Computed values

At the TASK level, an antimony-on-tellurium substitution (Sb(Te)) in MnTe (manganese telluride) [I-4m2, tetragonal] (substituted fraction x = 1/16) shows a largest atomic spin magnetic moment of 4.455 Bohr magnetons.

As measured, UNCl (P4/nmm) has a = 3.979, c = 6.811 Å. At the DFT (PBEsol) level, UNCl [P4/nmm] shows a lattice constant a of 3.814 Å and a lattice constant c of 6.972 Å.

According to DFT (PBEsol), the (001) surface of YbCoO3 [Pnma] (10.0 Å film) (remark: 4f levels left out) has an E_vac − E_VBM of 4.94 eV.

Experiment gives undoped ScCuO2 (phase not stated) a band gap of 3.5 eV. According to WC, a tungsten-on-scandium substitution (W(Sc)) in 2H-ScCuO2 (substituted fraction x = 1/8) (remark: doubtful) has a calculated largest gap near EF of 1.178 eV.